DFT results

Calculations on tetragonal PbZrO2Se [P4/mmm] with PBE yield a mean electron mass of 0.14 electron masses.
Calculations on a 2D sheet of ZrNCl (uniaxial strain of +1.5% in the sheet plane, transverse to the shortest primitive vector, no Poisson relaxation) with LDA yield an electron affinity of 5.08 eV.
With PBEsol, we obtain for Ge2SiN4 [Pm] (+2% biaxial strain in the (001) plane) a longest distance from N to its first shell of neighbours of 1.884 Å and a strain normal to the (001) plane of -1.612 %.
Calculations on cubic Li3NbS4 [P-43m] (same cell size and shape as Li3CrS4) with BLYP yield a bulk modulus of 13 GPa.
With r2SCAN, we obtain for AlN (+1.5% equibiaxial strain in (0001)) a lattice constant a of 3.153 Å, a lattice constant c of 4.936 Å, a density of 3.203 g/cm³, a mean distance to the nearest neighbour of 1.904 Å, a shortest distance from N to its first shell of neighbours of 1.904 Å and a longest distance from N to its first shell of neighbours of 1.906 Å. In experiments on unstrained AlN (point group 6mm, P63mc), the density is 3.26 g/cm³. In experiments on unstrained AlN (wurtzite, P63mc), a = 3.11, c = 4.98 Å (300 K).
With CHGNet 0.3.0 (machine-learned potential), we obtain for 4H-Ge a bulk modulus of 53 GPa. Experiment gives Ge (4-coordinated, Fd-3m) a bulk modulus of 75 GPa.
With AM05, we obtain for cubic NiPtAgAl [F-43m] an energy of formation of -0.34 eV per atom.
Calculations on W3ZrS4Se4 [P-6m2] (-1.2% biaxial strain in the (0001) plane) with PBEsol yield a density of states within about 0.4 eV of the Fermi level of 0.262 states/eV per atom.
Calculations on one-dimensional long-period superstructure PdCu3 [P4/mmm] (at p = 1.5 GPa) with MEAM (force field) yield a volume of 11.9 Å³ per atom. Experimentally, PdCu3 (P4mm) at ambient pressure has a volume of 12.61 Å³/atom (diffraction).
Calculations on cubic NbAu7 [Im-3m] with MACE-MPA-0 (machine-learned potential) yield an energy of formation of 0.14 eV per atom.
Calculations on hexagonal TiHI [P63/mmc] with PBEsol yield a net moment of 0.67 μB per atom.
Calculations on MgCdHf2O6 [Pmn21] with PBE yield a mean electron mass of 0.41 electron masses.
With HSE06@PBE, we obtain for a 2D sheet of As2Te3 (isotropic in-plane strain of +2.4%) a computed band gap of 0.78 eV.
Calculations on Ca2BiNbO6 [P4/mmm] with PBEsol yield a volume of 14.7 Å³ per atom.
With r2SCAN, we obtain for calcite-type SrCO3 (+1.5% strain applied along the [1-100] axis) an energy relative to the unstrained cell of 0.535 meV/atom and a uniaxial stress, positive in tension of 0.862 GPa.
Calculations on a 2D sheet of GeSe (isotropic in-plane strain of -1.5%) with PBE (remark: without LO-TO splitting) yield a top optical phonon of 222 cm⁻¹.
Calculations on HoPtBi [F-43m] with r2SCAN (remark: doubtful: the average over energy may be far from the value at the Fermi level itself, and can even change the other way) yield a density of states within about 0.4 eV of the Fermi level of 1.237 states/eV per atom.
With PET-OMAD-S+D3(BJ) (machine-learned potential), we obtain for Cd3ZnS4 [P-43m] (+1.5% shear strain between [001] and [110]) an energy relative to the unstrained cell of 0.452 meV/atom and a shear stress of 0.432 GPa.
With PBEsol, we obtain for a 2D sheet of WSeTe (ε_xx = +1%, other strain components zero, x ∥ shortest lattice vector) an electron affinity of 3.49 eV.
With PBE+D3(BJ), we obtain for trigonal TaSnSe4 [P-3m1] (under biaxial strain of +3% in the (0001) plane, other dimensions fixed) a computed band gap of 0.00 eV.
With r2SCAN, we obtain for TlSe-type InGaSe2 (-1.5% equibiaxial strain in (110)) a lattice constant a of 8.111 Å, a lattice constant c of 6.236 Å, a density of 5.547 g/cm³, a mean distance to the nearest neighbour of 2.599 Å, a shortest distance from Ga to its first shell of neighbours of 2.424 Å and a longest distance from Ga to its first shell of neighbours of 2.429 Å. Experimentally, unstrained InGaSe2 (I4/mcm) has a = 8.051, c = 6.317 Å (X-ray diffraction).
With PBE, we obtain for cubic Ni4GeS8 [F-43m] a volume of 17.6 Å³ per atom.
With revPBE, we obtain for hexagonal PtAu [P-6m2] (+1.5% equibiaxial strain in (0001)) (remark: without LO-TO splitting) a top optical phonon of 157 cm⁻¹.
Calculations on monoclinic HfSiO4 [C2] (same cell size and shape as TiSiO4) with PBE (remark: doubtful) yield a hole mass (harmonic mean over directions) of 2.789 m_e.